Zr5InPb3 (P63/mcm), Hg substituting for In, 1 in 4 / SOGGA / substitution energy -0.02 eV
neodymium dioxide (NdO$_{2}$) (No. 12), (010) face, thickness t = 8.0 Å / r2SCAN meta-GGA / ionization potential 3.70 eV
InSc$_{2}$YN$_{4}$ (No. 65), neutral O at an interstitial site, supercell of 32 atoms / HSE06 hybrid DFT / computed widest gap near the Fermi level 2.023 eV / computed gap between filled and empty levels 2.023 eV
InCaF$_{6}$ (001) surface (No. 225), thickness t = 4.3 Å / DFT (PBEsol) / density of states within about 0.2 eV of the Fermi level 2.562 states/eV per atom
Hf2TiPt2NiAl3 (Amm2) / BLYP / formation energy -0.90 eV per atom
dizirconium silicide (Zr$_{2}$Si) (No. 139), (100) face, thickness t = 7.7 Å / r2SCAN meta-GGA / mean distance to the nearest neighbour 2.759 Å / distance between the film's outermost nuclei 6.455 Å / shortest distance between two atoms 2.682 Å
Ca2PtNiN (P4/mmm), neutral Ca-on-Pt antisite, 30-atom cell / PBEsol+DMFT / largest lasting moment of a d shell in the paramagnet 0.153 μB / largest instantaneous moment of a d shell 0.928 μB
TiRh3 (Pm-3m) / HSE06 hybrid DFT / density of states within about 0.4 eV of the Fermi level 0.538 states/eV per atom
WTiP$_{2}$ (10$\bar{1}$0) surface (No. 164), thickness t = 11.0 Å / r2SCAN meta-GGA / surface energy 1.62 J/m²
Hf$_{2}$VSe$_{2}$S$_{4}$ (No. 12) / rVV10 / net magnetic moment 0.12 μB per atom
Ga$_{6}$P$_{4}$AsSb (No. 156), substitutional Te impurity at the P site (site 4 of 4), 1 out of 16 / HSE06 hybrid DFT (remark: doubtful) / computed widest gap near the Fermi level 0.317 eV
MoHf$_{2}$O$_{6}$ (No. 2), substitutional W impurity at the Mo site, 1 out of 4 / HISS / net spin moment of the cell 8 μB / largest spin moment on one atom 1.626 μB
Cu2CoSnSe4 (I-42m), Pb substituting for Cu, 1 in 8 / DFT (PBEsol) / computed gap between filled and empty levels 0.000 eV
TaSi$_{2}$C$_{3}$ (No. 8) / r2SCAN meta-GGA / lattice constant a 12.03 Å / lattice constant b 3.177 Å / lattice constant c 7.664 Å
Sn$_{2}$SiGe$_{3}$ (100) surface (No. 119), slab thickness 8.4 Å, H-passivated / MGGAC / ionization potential 4.89 eV
LaZnSi (I-4m2), neutral La vacancy (next to 8 Si and 4 Zn), 30-atom cell, from the pure elements / DFT (PBEsol) / formation energy 4.47 eV
Ag5Al3 (Cm), neutral Ag vacancy (site 1 of 4), 32-atom cell / r2SCAN meta-GGA / mean outward shift of the defect site's first shell of neighbours -0.043 Å / largest shift of a host atom 0.074 Å
In5As2Sb3 (Imm2) / HISS / mean electron effective mass 0.03 electron masses
NbHf$_{2}$CN$_{2}$ (110) surface (No. 107), thickness t = 4.5 Å / MACE-MPA-0 (machine-learned potential) / surface energy 1.59 J/m²
In$_{2}$Ni$_{2}$Ca (No. 139) / vdW-DF (remark: doubtful: it includes the strain energy of another functional's geometry) / formation energy -0.14 eV per atom
Pt$_{2}$SnTiSe$_{8}$ (No. 8), sheet, 1-layer / mBEEF (remark: doubtful: it includes the strain energy of another functional's geometry) / formation energy -0.56 eV per atom
MoWS$_{2}$Se$_{2}$ (No. 12) / rVV10 / computed band gap 0.69 eV [experiment: MoWS2Se2 (alloy, P63/mmc): optical gap 1.74 eV (nanostructure, UV-Vis absorbance)]
Sr2Pt3Ga4Sn (P-4m2), Ca substituting for Sr, 1 in 8 / DFT (PBEsol) / density of states within about 0.4 eV of the Fermi level 0.456 states/eV per atom
GaAlLi$_{2}$Se$_{4}$ (No. 111) / MS-B86bl (remark: doubtful: it includes the strain energy of another functional's geometry) / energy of mixing from LiGaSe2 and LiAlSe2 in the P-4m2 structure 0.478 meV/atom
Cu$_{4}$Pt$_{2}$La$_{3}$ (001) surface (No. 12), thickness t = 8.0 Å / WC / work function 3.00 eV
SrCaPd4In2 (P-6m2), neutral In-on-Ca antisite, 32-atom cell, from the pure elements / DFT (PBEsol) (remark: doubtful) / formation energy 0.96 eV
ZnAg$_{2}$Mg$_{5}$ (No. 55), substitutional Cu impurity at the Zn site, 1 out of 4 / HSE06 hybrid DFT / density of states within about 0.4 eV of the Fermi level 0.255 states/eV per atom
Ca2AuO2Br (R-3m) / HISS+SOC / computed smallest direct gap 4.062 eV
La2Rh3Ge (R-3m), As substituting for Ge, 1 in 4 / N12 / density of states within about 0.4 eV of the Fermi level 0.563 states/eV per atom
Ca$_{3}$NTe (No. 221), neutral native N interstitial, supercell of 40 atoms / DFT (PBEsol) / density of states within about 0.4 eV of the Fermi level 0.358 states/eV per atom
Ru$_{5}$Nb$_{2}$Ti$_{3}$ (No. 2), substitutional Hf impurity at the Nb site, 1 out of 6 / HSE06 hybrid DFT / substitution energy -1.22 eV
CdAg$_{2}$SiS$_{4}$ (100) surface (No. 121), thickness t = 8.3 Å / DFT (PBEsol) / ionization potential 5.83 eV